Computed values

1. Rb2Pt (space group Fm-3m): DFT (LDA) orientationally averaged effective hole mass (harmonic average) 4.118 mₑ, Hill shear modulus 6.14 GPa, Hill-averaged Young's modulus 16.84 GPa, stiffness matrix element C11 36.31 GPa, stiffness matrix element C12 14.61 GPa
2. TaRuAl (space group P-62m): SevenNet-0 (machine-learned potential) stiffness matrix element C44 36.70 GPa, isotropic Poisson ratio (VRH) 0.414, longitudinal sound velocity vl (polycrystalline) 4.617 km s⁻¹, polycrystalline transverse sound velocity 1.772 km s⁻¹, Debye characteristic temperature from elastic data 238.4 K
3. YRu2P2 (space group Fmmm): DFT (r2SCAN) a-axis length 5.704 Å, b-axis length 5.703 Å, c-axis length 9.563 Å, volumetric mass density 7.537 g/cm³, nearest-neighbor distance averaged over all atoms 2.490 Å, average nearest-neighbor distance around Ru (CN = 4) 2.339 Å
4. FrTl2NbSeS3 (space group Cm): PET-MAD-S 1.6 (machine-learned potential) volume per atom 34.0 A^3/atom
5. K2Ag2ThS4 (space group C2/m): MS1 formation energy per atom -1.23 eV atom⁻¹
6. face-centered cubic Pt: DFT (PBEsol) density of electronic states g(E) within roughly 0.2 eV on either side of the Fermi level 1.768 states/eV per atom, ⟨vF⟩ 4.373 10⁵ m/s, orientationally averaged unscreened plasma frequency 8.910 eV, directionally averaged resistivity–mean free path product 3.450 10⁻¹⁶ Ω m²; vs lab value: plasma energy 5.15 eV (Drude fit by eye to infrared optical constants)
7. LaNiAl4Ge2 (space group R-3m), +2% biaxial strain parallel to (0001), zero out-of-plane strain: hybrid DFT (HSE06) density of electronic states g(E) within roughly 0.2 eV on either side of the Fermi level 0.180 states/eV per atom, total energy per atom referenced to zero strain 10.52 meV per atom, mean biaxial stress (tension positive) 4.114 GPa
8. ScSi2 (space group Cmcm): PET-OMAD-S (machine-learned potential) volume per atom 16.2 A^3/atom; vs lab value: ScSi2 (P6/mmm): volume 15.02 Å³/atom (diffraction)